compound, space group, theory, result, observed
LiH2PO4, "C222, no. 21", r²SCAN+D4, V/N 9 Å3/atom, LiH2PO4 (Pna21): volume = 10.29 Å³/atom (diffraction)
cubic LaScO3, -, HSE06 hybrid DFT, theoretical min. direct gap 4.19 eV, LaScO3 (Pnma): band gap = 6.0 eV (onset of optical conductivity)
LaPtSi, P63/mmc, r2SCAN meta-GGA, formation energy per atom -1.2 eV atom⁻¹, -
BaMg5Sb4, "P-3m1, no. 164", r2SCAN meta-GGA, V/N 29 Å3/atom, -
Cs5CuSb2, "R-3m, no. 166", r2SCAN meta-GGA, theoretical energy band gap 1.3 eV, -
BaAuBr, Pnma, r²SCAN+rVV10, theoretical energy band gap 0.9 eV, -
Mg2Cu2ZnSi, "C2/m, no. 12", r2SCAN meta-GGA, mass per unit volume 5.12 g/cm^3; E_hull (compound itself excluded from the hull) 45 meV per atom; cohesive energy 3.06 eV atom⁻¹; density of states at the Fermi level 0.22 per eV per atom, -
CoFeVO5, Pnma, r²SCAN+U, "maximum local moment m_max 3.85 μ_B; μ_0M 0.00 T; lowest energy among non-FM spin configurations, referenced to FM -73 meV per magnetic atom", -
Tl3Fe5O9, P-1, r2SCAN meta-GGA, "maximum local moment m_max 3.86 μ_B; μ_0M 0.00 T; lowest energy among non-FM spin configurations, referenced to FM -294 meV per magnetic atom", -
Ba3Fe2RuO9, "P-3m1, no. 164", r2SCAN meta-GGA, mass per unit volume 6.71 g/cm^3; cohesive energy 5.35 eV atom⁻¹, -
Ba5(Se3)(HF2)2F6, "P1, no. 1", evGW0, theoretical energy band gap 3.5 eV, -
Ta4V2N3, "C2/m, no. 12", DFT (PBEsol), magnetization M 0.0 μB per atom, -
Rb2V2O5, "C2/m, no. 12", r²SCAN+rVV10, K_0 68 GPa, -
Ba3Ti4F18, "P-1, no. 2", r2SCAN meta-GGA, formation energy per atom -3.8 eV atom⁻¹, -
(SCl3)(SO3Cl), "P-3, no. 147", r²SCAN+D4, magnetization M 0.0 μB per atom, -
CsTaB2O6, Cm, r²SCAN+rVV10, mass per unit volume 4.94 g/cm^3; E_hull (compound itself excluded from the hull) -18 meV per atom; cohesive energy 6.70 eV atom⁻¹, -
PbHgF4, "I4_1/amd, no. 141", r²SCAN+rVV10, theoretical energy band gap 3.0 eV, -
Li2SrOs2O7, "I4/mmm, no. 139", "r²SCAN linear response, mean field", mean-field Néel temperature T_N from linear-response theory 985 K, -
CsBrCl, "I4/mmm, no. 139", r²SCAN+rVV10, mass per unit volume 3.46 g/cm^3; E_hull (compound itself excluded from the hull) 20 meV per atom; cohesive energy 2.76 eV atom⁻¹, -
α-HfNBr, -, HSE06 hybrid DFT, V/N 23 Å3/atom, volume = 21.12 Å³/atom (diffraction)
Cd2GeSiAs4, "I-4, no. 82", HSE06 hybrid DFT, theoretical min. direct gap 1.01 eV, -
TaAl3B5, "P-3m1, no. 164", DFT (PBE), K_0 149 GPa, -
CaCo2O4, "Cmcm, no. 63", r²SCAN+U, mass per unit volume 5.06 g/cm^3; E_hull (compound itself excluded from the hull) 106 meV per atom, -
Na3La3SnGe2, "Pmc2_1, no. 26", r2SCAN meta-GGA, mass per unit volume 4.93 g/cm^3; cohesive energy 3.48 eV atom⁻¹; density of states at the Fermi level 0.03 per eV per atom, -